Task: estimate the WC result for Ca1 Ge1 N2 in No. 122.
Answer: average volume per atom 13.1 Å³ per atom

Task: estimate the DFT (PBEsol) result for Mo4 Nb1 V1 in No. 65.
Answer: average volume per atom 15.2 Å³ per atom

Task: estimate the vdW-DF3-opt2 result for CuPt-ordered GaAlAs₂ in No. 160 (at 2 GPa).
Answer: average volume per atom 22.6 Å³ per atom

Task: estimate the DFT (r2SCAN) result for chalcopyrite AgInS2 in I-42d (-3% biaxial strain in the (001) plane).
Answer: average volume per atom 24.2 Å³ per atom
Experimentally, unstrained AgInS2 (I-42d) has a volume of 24.16 Å³/atom (diffraction).

Q: What does hybrid DFT (HSE06) give for Ge7C in Amm2?
A: The average volume per atom is 20.0 Å³ per atom.

Task: estimate the mBEEF result for Cs2 Pd1 Se2 in No. 71.
Answer: average volume per atom 33.8 Å³ per atom

Task: estimate the r²SCAN+rVV10 result for Sn3Si7 in I-4m2 (-1% biaxial strain in the (001) plane).
Answer: average volume per atom 23.5 Å³ per atom

Q: What does PET-OMat-S (machine-learned potential) give for Mg1 Rh2 Ta1 in No. 139?
A: The average volume per atom is 15.5 Å³ per atom.

Q: What does DFT (PBEsol) give for Al1 Na1 Se4 Sn1 in No. 82?
A: The average volume per atom is 28.7 Å³ per atom.

Task: estimate the DFT (LDA) result for rocksalt quicklime in No. 225 (+1% biaxial strain in the (110) plane).
Answer: average volume per atom 13.3 Å³ per atom
In experiments on unstrained CaO (Fm-3m), the volume is 13.94 Å³/atom (298 K, diffraction).

Task: estimate the DFT (PBEsol) result for Ba1 Pt2 Zn2 in No. 139.
Answer: average volume per atom 20.3 Å³ per atom

Task: estimate the DFT (r2SCAN) result for MgCdTe2 in R3m.
Answer: average volume per atom 34.5 Å³ per atom

Q: What does GAM give for Se1 Te3 Zn4 in No. 65?
A: The average volume per atom is 25.3 Å³ per atom.

Task: estimate the r²SCAN+D3(BJ) result for α-oxygen (O).
Answer: average volume per atom 16.3 Å³ per atom

Task: estimate the DFT (r2SCAN) result for Mg2 N1 Sb1 in No. 166.
Answer: average volume per atom 16.7 Å³ per atom

Q: What does PET-MAD-S 1.6 (machine-learned potential) give for Hg1 S6 Zn5 in No. 21?
A: The average volume per atom is 20.6 Å³ per atom.

Task: estimate the PET-OMat-S (machine-learned potential) result for 2H-silicon carbide in No. 186.
Answer: average volume per atom 10.5 Å³ per atom
In experiments on it, the volume is 10.34 Å³/atom (diffraction).

Q: What does GAM give for Al7 Ru1 in No. 47?
A: The average volume per atom is 14.8 Å³ per atom.

Task: estimate the rVV10 result for Co3 Si1 in No. 194.
Answer: average volume per atom 10.6 Å³ per atom

Q: What does DFT (PBEsol) give for C2 Ge2 Sn1 in No. 44?
A: The average volume per atom is 15.9 Å³ per atom.

Q: What does hybrid DFT (HSE06) give for SrNi2Sb2 in P-3m1?
A: The average volume per atom is 23.3 Å³ per atom.

Q: What does hybrid DFT (HSE06) give for Al1 B2 Ga2 Sb5 in No. 160?
A: The average volume per atom is 24.4 Å³ per atom.

Task: estimate the optPBE-vdW result for Cd4STe3 in R3m.
Answer: average volume per atom 33.9 Å³ per atom

Task: estimate the r²SCAN+rVV10 result for Ir3 Ni1 Si2 in No. 115.
Answer: average volume per atom 14.2 Å³ per atom

Task: estimate the vdW-DF-cx result for Ag3 Bi1 O6 Tl2 in No. 12 (+0.8% biaxial strain in the (100) plane).
Answer: average volume per atom 17.4 Å³ per atom

Task: estimate the r²SCAN+D3(BJ) result for Al2 S2 Se3 Zn2 in No. 164.
Answer: average volume per atom 21.0 Å³ per atom

Q: What does optPBE-vdW give for Al1 Cu1 Ni1 in No. 44?
A: The average volume per atom is 12.3 Å³ per atom.

Q: What does HSE06+D3(BJ) give for C1 Ta2 Te2 in No. 166?
A: The average volume per atom is 18.5 Å³ per atom.

Task: estimate the DFT (r2SCAN) result for Be2 Zr1 in No. 191.
Answer: average volume per atom 13.7 Å³ per atom

Q: What does DFT (r2SCAN) give for Ga3 Ir3 Li2 Mg1 Ni3 in No. 44?
A: The average volume per atom is 12.5 Å³ per atom.

Task: estimate the DFT (LDA) result for Ni1 Pb2 Sn2 in No. 71.
Answer: average volume per atom 23.8 Å³ per atom

Q: What does AM05 give for Ag1 Ca8 Zn3 in No. 89?
A: The average volume per atom is 29.7 Å³ per atom.